Compound	Symmetry	Case	Theory	Calculated band gap [eV]	experiment
Ca6IrO	P-31m	-	DFT-HSE06	0.00	-
Al₃N₂As	Cmc2₁, #36	-	DD-r2SCANH	3.18	-
Al2TiO5	Pnnm	+1% biaxial strain in the (010) plane	DFT-r2SCAN	4.18	-
MoZrSeTe₃	P3m1, #156	+2.25% [112̄0]/[0001] shear strain	r2SCAN+rVV10	0.00	-
Ba₂TiSnO₆	Fm3̄m, #225	-	revTPSS	3.18	-
rosiaite-type MnSb₂O₆	-	-	MS2	0.56	MnSb2O6 (P321): band gap = 1.78 eV (nanostructure, photoacoustic spectroscopy)
C₆Al₂Cl₁₀N₂S₄	P1̄, #2	P = 3 GPa	HISS	1.76	-
Co₃Ni₂Cu₂	C2/m, #12	-	HSE03	0.00	-